MACE-MPA-0 (machine-learned potential) run on LiAsP3O10H (C2) finished: atomic volume = 17.0 Å³/atom
GFN1-xTB (tight binding) run on SiC (P3m1) finished: atomic volume = 11.8 Å³/atom [experiment: SiC (R3m): volume = 10.33 Å³/atom (diffraction)]
r²SCAN run on GaInS2 (Pmn2_1) (remark: doubtful: it relaxed to a cell whose proportions differ from the given one's by over 8%) finished: atomic volume = 23.1 Å³/atom
PBEsol+D3(BJ) run on rocksalt NaBr, under uniaxial strain of +2% in the [001] direction finished: atomic volume = 24.9 Å³/atom [experiment: unstrained NaBr (Fm-3m): volume = 26.64 Å³/atom (diffraction)]
LDA run on Zn2TeS (P4/mmm) finished: atomic volume = 19.1 Å³/atom
PET-OMat-S (machine-learned potential) run on NiNaSe2 (C2/c) (remark: doubtful: it relaxed to a cell whose proportions differ from the given one's by over 8%) finished: atomic volume = 21.5 Å³/atom
r²SCAN+D3(BJ) run on ZrS3 (P21/m) (remark: doubtful) finished: atomic volume = 20.8 Å³/atom
PBEsol run on Ti5Nb5Ge6 (Amm2) finished: atomic volume = 16.4 Å³/atom
PBEsol run on SiGe (I-4m2) finished: atomic volume = 16.6 Å³/atom
GFN1-xTB (tight binding) run on GaN, under uniaxial strain of -0.5% in the [11-20] direction finished: atomic volume = 12.9 Å³/atom [experiment: unstrained GaN (P63mc): volume = 11.52 Å³/atom (diffraction)]
PET-OMAD-S (machine-learned potential) run on Cd5S3Se2 (Cm), (001) biaxial strain, ε = -3% finished: atomic volume = 25.4 Å³/atom
PBE run on Ni6FeMn (P4/mmm), (001) biaxial strain, ε = -1.2% finished: atomic volume = 11.1 Å³/atom
PET-OMAD-S (machine-learned potential) run on Zr2PbBaO6 (P4/mmm), under uniaxial strain of +0.8% in the [001] direction finished: atomic volume = 14.5 Å³/atom
SCAN run on B1 HfN finished: atomic volume = 11.4 Å³/atom [experiment: volume = 11.53 Å³/atom (diffraction)]
r²SCAN run on Sr2SnS4 (Ama2), +1% uniaxial strain along [100] finished: atomic volume = 27.4 Å³/atom [experiment: unstrained Sr2SnS4 (Ama2): volume = 26.61 Å³/atom (diffraction)]
SevenNet-l3i5 (machine-learned potential) run on PbK4P2 (R-3m) finished: atomic volume = 39.5 Å³/atom
PBEsol run on ZnPdTi2 (P4/mmm) finished: atomic volume = 15.1 Å³/atom
PBE+U run on V2BaO4 (Pca2_1) finished: atomic volume = 13.8 Å³/atom
SevenNet-0 (machine-learned potential) run on GaIn3N4 (Pm) finished: atomic volume = 14.9 Å³/atom
MACE-MPA-0+D3(BJ) (machine-learned potential) run on AlGaAs2 (Pmn2_1) finished: atomic volume = 22.8 Å³/atom
PET-MAD-S 1.6 (machine-learned potential) run on Pb2NBr (R-3m) finished: atomic volume = 24.0 Å³/atom
rigid-ion Morse (force field) run on Zr2TiO6 (Immm), at a pressure of 10 GPa finished: atomic volume = 10.3 Å³/atom
PET-OMat-S (machine-learned potential) run on Hg5S2Se2Te (I-4m2) finished: atomic volume = 30.4 Å³/atom
SevenNet-l3i5 (machine-learned potential) run on PdNi4Zr (F-43m) finished: atomic volume = 13.1 Å³/atom
PET-OMAD-S (machine-learned potential) run on Ti3ZrSi4 (Pm), (001) biaxial strain, ε = +1.2% finished: atomic volume = 15.5 Å³/atom
PBEsol run on Pt2Mo-type VNi2 (Immm), -1.5% biaxial strain in the (010) plane finished: atomic volume = 10.9 Å³/atom [experiment: unstrained VNi2 (Immm): volume = 11.57 Å³/atom (diffraction)]
PBE run on ScInN2 (Cm) finished: atomic volume = 15.2 Å³/atom
PBEsol run on B4N3As (Pmm2) finished: atomic volume = 7.5 Å³/atom
PBEsol run on NiCu2Zn (P4/mmm) finished: atomic volume = 11.4 Å³/atom [experiment: volume = 12.01 Å³/atom (diffraction)]
PBE run on LaFe6Co6B6 (R-3m) finished: atomic volume = 10.2 Å³/atom
r²SCAN run on Sc4InN5 (I4/m) finished: atomic volume = 11.6 Å³/atom
PET-OMat-S (machine-learned potential) run on IrPtMnCo2Al5 (Pm) finished: atomic volume = 12.8 Å³/atom